DFT results

[optB88-vdW] orthorhombic Mg2ZnO3 [No. 71]: calculated band gap = 2.84 eV
[rVV10] monoclinic TlCl2Br [No. 8], under 4.5 GPa pressure: lowest optical phonon at the zone centre (negative if imaginary) = 30.27 cm⁻¹
[r²SCAN] orthorhombic TaWMo2As4 [No. 38], lattice fixed to that of TaWMo2P4: electron-phonon coupling constant λ = 0.226, electrons' mean free path at 300 K = 10.39 nm
[r²SCAN+D3(BJ)-ATM] monoclinic NaLaSeS [No. 12]: hole mass (harmonic mean over directions) = 0.861 m_e
[PET-OMat-S (machine-learned potential)] monoclinic Zr2GeSi2 [No. 15]: energy of formation = -0.58 eV per atom
[r²SCAN+SOC] monoclinic Pb5Si3 [No. 8], lattice fixed to that of Sn5Si3: density of states within about 0.2 eV of the Fermi level = 0.088 states/eV per atom
[PBEsol] Au2CrO2 [P-3m1], on the lattice of Ag2CrO2 (remark: without LO-TO splitting): top optical phonon = 570 cm⁻¹
[HSE06+D3(BJ)] monoclinic VF5 (vanadium pentafluoride) [No. 9], under 1.5 GPa pressure: volume = 13.4 Å³ per atom [experiment: VF5 (Pnma) at ambient pressure: volume 14.16 Å³/atom (diffraction)]
[PBEsol] hexagonal SrPd5 [No. 191]: volume = 18.1 Å³ per atom [experiment: volume 18.37 Å³/atom (diffraction)]
[HISS] trigonal Sn2Ge5Si [No. 156], uniaxial strain ε = +1.5% along [0001]: calculated band gap = 0.00 eV
[SOGGA11] trigonal BaSrSi8O18 [No. 149] (remark: doubtful: it includes the strain energy of another functional's geometry): energy of formation = -2.56 eV per atom
[PBEsol+D3(BJ)] orthorhombic CdZn3O4 [No. 38], lattice fixed to that of MgZn3O4: calculated smallest direct gap = 0.478 eV [experiment: CdZn3O4 (alloy, P63mc): band gap 2.46 eV (film, near-band-edge luminescence)]
[PET-OMat-S (machine-learned potential)] Sn3As4 [I-43d]: lowest optical phonon at the zone centre (negative if imaginary) = 28.71 cm⁻¹
[rVV10] triclinic SnPtS2SeTe [No. 1]: density of states within about 0.4 eV of the Fermi level = 0.219 states/eV per atom, shear modulus (Hill average) = 19.21 GPa, Young's modulus (Hill average) = 49.42 GPa, highest zone-centre vibration of the computed cell = 272.6 cm⁻¹, energy of mixing from Pt2S2SeTe and Sn2S2SeTe in the Pm structure = -10.56 meV/atom, Poisson's ratio (Hill average) = 0.286
[r²SCAN] triclinic Be2Al2Si2P5N [No. 1], uniaxial strain ε = -1.2% along [100]: lattice constant a = 6.092 Å, lattice constant b = 6.166 Å, lattice constant c = 6.778 Å, density = 2.590 g/cm³, mean distance to the nearest neighbour = 2.038 Å, shortest distance from N to its first shell of neighbours = 1.859 Å
[LDA] L12 TiAl3 [Pm-3m], +0.5% biaxial strain in the (001) plane: density of states within about 0.2 eV of the Fermi level = 0.602 states/eV per atom, mean Fermi velocity = 5.137 10⁵ m/s
[GW (G0W0@PBE)] HfZr2TiO8 [Pm], +1% biaxial strain in the (001) plane: calculated band gap = 5.52 eV
[r²SCAN] monoclinic K2Te5 [No. 12]: density = 4.471 g/cm³, mean distance to the nearest neighbour = 3.064 Å, lattice constant a = 11.23 Å, lattice constant b = 9.067 Å, lattice constant c = 5.816 Å, β of the conventional cell = 116.1 °
[CHGNet 0.3.0 (machine-learned potential)] GeCu2O4 [Fddd], +1% biaxial strain in the (110) plane: lowest optical phonon at the zone centre (negative if imaginary) = 67.94 cm⁻¹
[r²SCAN] orthorhombic CsRbLi2I4 [No. 44], +2% biaxial strain parallel to (100): lattice constant a = 4.648 Å, lattice constant b = 8.448 Å, lattice constant c = 17.42 Å, density = 3.593 g/cm³, mean distance to the nearest neighbour = 3.042 Å, shortest distance from Cs to its first shell of neighbours = 3.836 Å
[r²SCAN+D3(BJ)] monoclinic KNaZr2O6 [No. 8]: static permittivity = 13.9
[PBEsol] hexagonal V4GaAlN2 [No. 187] (remark: without LO-TO splitting): top optical phonon = 634 cm⁻¹
[optPBE-vdW] K2Ga2GeO6 [C2/m], at 9 GPa: volume = 12.2 Å³ per atom
[LDA] orthorhombic Cu2ZnSiS2Se2 [No. 42]: volume = 18.7 Å³ per atom